Computed values

When monoclinic cobalt platinum palladium silicide (CoPtPd2Si4) [Pm] is calculated with PBE, the lattice constant a is 5.513 Å, the lattice constant b is 3.449 Å, the lattice constant c is 6.008 Å, the density is 8.420 g/cm³, the mean distance to the nearest neighbour is 2.375 Å and the β of the conventional cell is 90.52 °.
When tetragonal CsO2 (+2% biaxial strain parallel to (001)) is calculated with SevenNet-l3i5 (machine-learned potential) (remark: without LO-TO splitting), the highest zone-center phonon frequency is 1109 cm-1. In experiments on unstrained CsO2 (I4/mmm), the highest zone-centre phonon is 1134 cm⁻¹ (powder, 295 K, Raman).